## Mg<sub>2</sub>AuCu<sub>3</sub> in R-3m
HSE06 results
remark: without LO-TO splitting
ω<sub>max</sub>(Γ): 282 cm^-1

## TiMoP<sub>2</sub> in P-3m1
r²SCAN results
remark: without LO-TO splitting
ω<sub>max</sub>(Γ): 415 cm^-1

## Pt2NiGa in P4/mmm, +6.75% shear strain between [001] and [100]
r²SCAN results
remark: without LO-TO splitting
ω<sub>max</sub>(Γ): 253 cm^-1

## CsCl-type PdAl, +2.25% shear deformation between [110] and [001]
MACE-MPA-0 (machine-learned potential) results
remark: without LO-TO splitting
ω<sub>max</sub>(Γ): 226 cm^-1

## D022 VPd<sub>3</sub> in I4/mmm, +4.5% shear deformation between [100] and [001]
MEAM (force field) results
remark: without LO-TO splitting
ω<sub>max</sub>(Γ): 285 cm^-1

## MgYNi4 in F-43m
r²SCAN results
remark: without LO-TO splitting
ω<sub>max</sub>(Γ): 299 cm^-1

## 4H-ZnS, P = 5 GPa
PBEsol results
remark: without LO-TO splitting
ω<sub>max</sub>(Γ): 364 cm^-1
expt.: ZnS (F-43m) at ambient pressure: highest zone-centre phonon = 277.5 cm⁻¹ (16 K, Raman scattering)

## La<sub>2</sub>O<sub>2</sub>Se in I4/mmm, +0.5% biaxial strain parallel to (001)
PBEsol results
remark: without LO-TO splitting
ω<sub>max</sub>(Γ): 444 cm^-1

## NaLiSeO<sub>4</sub> in I-4
PBEsol results
remark: without LO-TO splitting
ω<sub>max</sub>(Γ): 847 cm^-1

## LaPtSn<sub>3</sub> in I4mm
PET-OMAD-S (machine-learned potential) results
remark: without LO-TO splitting
ω<sub>max</sub>(Γ): 199 cm^-1

## CaAu<sub>2</sub>In in Fm-3m
PET-OMAD-S (machine-learned potential) results
remark: without LO-TO splitting
ω<sub>max</sub>(Γ): 204 cm^-1

## TlTaF<sub>6</sub> in R-3m
r²SCAN results
remark: without LO-TO splitting
ω<sub>max</sub>(Γ): 687 cm^-1